InB2AlP4 (space group No. 38), +2% uniaxial strain along [001], other dimensions held by PET-MAD-S 1.6+D3(BJ) (machine-learned potential) (remark: without LO-TO splitting) -> top optical phonon 670 cm-1
rock salt YSb, at 1.5 GPa by GGA-PBEsol -> volume 28.0 Å³/atom; vs measured: YSb (Fm-3m) at ambient pressure: volume = 29.28 Å³/atom (diffraction)